Computed values

crystal, symmetry, case, measured, method, remark, result
Ta2Nb, P-3m1, -, -, PBEsol, -, density 13.86 g/cm³; mean distance to the nearest neighbour 2.906 Å; lattice constant a 2.906 Å; lattice constant c 7.447 Å; mean distance from the Ta site to its 12 nearest neighbours 2.950 Å
HfO2, Pca21, "biaxial ε_∥ = +1%, (001) plane", -, SCAN, -, mean electron mass 1.94 electron masses
SbSe3, P4/mmm, +3.6% [001]/[100] shear strain, -, PET-OMat-S (machine-learned potential), without LO-TO splitting, top optical phonon 109 cm⁻¹
Pt2CsSe3, R-3m, -, -, LAK, -, hole mass (harmonic mean over directions) 1.189 m_e
Hg2TeO3, Pma2, -, -, r2SCAN+D3(BJ), -, calculated band gap 2.31 eV
α-PbO2-type TiO2, -, -, "TiO2 (Pbcn): band gap 3.18 eV (powder, nanostructure, valence-loss EELS and UV-VIS diffuse reflectance)", HSEsol, -, calculated band gap 4.07 eV
ZnSe, -, -, band gap 2.6 eV (0 K), GW (G0W0 from PBEsol), -, calculated band gap 2.06 eV
tetragonal LiH2N, -, "biaxial ε_∥ = -4.5%, (110) plane", unstrained LiH2N (I-4): volume 8.13 Å³/atom (diffraction), PBEsol, -, volume 7.2 Å³ per atom
VHfN2, P4/mmm, in the ferromagnetic phase, -, PBEsol, -, density of states within about 0.4 eV of the Fermi level 0.707 states/eV per atom; spin polarisation near the Fermi level 29.83 %; largest spin moment on one atom 0.764 μB
TiNi, R-3m, -, TiNi (phase not stated): formation enthalpy -67.8 kJ/mol (298 K), r²SCAN, doubtful: it relaxed to a cell whose proportions differ from the given one's by over 8%, energy of formation -0.07 eV per atom
ZrTiSi4, P2/c, -, -, PBEsol, -, volume 15.1 Å³ per atom
Zn3As2, Ia-3, "+2% (001) biaxial strain, out-of-plane dimension fixed", -, PET-OMat-S (machine-learned potential), -, "energy relative to the unstrained cell 6.370 meV/atom; mean in-plane stress, positive in tension 2.254 GPa"